rhombohedral Ni3Cu3In2 [R-3m]; DFT (PBEsol); average DOS within approximately ±0.2 eV of the Fermi level 0.568 states/eV per atom
trigonal MnFe2CoGe2 [P3m1]; DFT (PBEsol); net magnetic moment μ 0.7 μ_B/atom
tetragonal GeSiO4 [I-4], +2.25% equibiaxial strain in (001); DFT (PBE); a 5.161 angstrom; c 7.394 angstrom; ρ_calc 2.778 g/cm3; mean nearest-neighbour distance 1.657 angstrom; d_min(Ge–first shell) 1.756 angstrom; longest Ge bond length in the first coordination shell 1.756 angstrom
rhombohedral SnSiO4 [R-3m], under 4 GPa; r2SCAN+rVV10 (remark: doubtful); mh* (harmonic average over directions) 3.750 m₀
orthorhombic SSeI4 [Cmmm], under 2 GPa; rev-vdW-DF2; longest I bond length in the first coordination shell 2.801 angstrom; volumetric strain -10.55 %
Ba3ZrTi2O9 [Cmm2], +0.8% biaxial strain in the (100) plane; r2SCAN meta-GGA; mean atomic volume 14 A^3/atom
monoclinic Sn5Ge3C2 [Cm]; DFT (PBE) (remark: doubtful); average DOS within approximately ±0.2 eV of the Fermi level 0.118 states/eV per atom
monoclinic Ge4SSe3 [Pm], +3.6% uniaxial deformation along [100], cell otherwise fixed; rVV10 (remark: without LO-TO splitting); highest-frequency Γ mode without LO–TO splitting 273 cm⁻¹
rhombohedral GeSi5N8 [R-3m], under 12 GPa; AM05; effective mass of electrons 0.33 m₀
cubic MnTe2 [Pa-3], +3% equibiaxial strain in (110); DFT (PBE); mean atomic volume 25 A^3/atom [observed: unstrained MnTe2 (Pa-3): volume = 27.89 Å³/atom (diffraction)]
orthorhombic Tl2InI3 [Cmmm], under 1.5 GPa; DFT (PBEsol); longest I bond length in the first coordination shell 3.517 angstrom; volumetric strain -5.466 %
tetragonal Zn2SSe [P-4m2], +3% equibiaxial strain in (001), other strain components zero; DFT (PBE); calculated direct gap Eg,dir 1.246 eV
TiSO5 [Pnma], +3% shear strain between [100] and [001]; DFT (PBE) (remark: doubtful); mh* (harmonic average over directions) 1.630 m₀
trigonal Ga4TeSe3 [P3m1]; PBE+D3(BJ); lowest zone-centre optic mode frequency (negative when imaginary) 22.59 cm⁻¹
monoclinic KVSe2 [C2/c]; DFT (PBEsol); mean atomic volume 27 A^3/atom
tetragonal Sn2FeNbO6 [P4/mmm]; r2SCAN meta-GGA; average DOS within approximately ±0.2 eV of the Fermi level 0.107 states/eV per atom; spin polarisation near the Fermi level -27.95 %; maximum atom-resolved spin moment 3.982 μB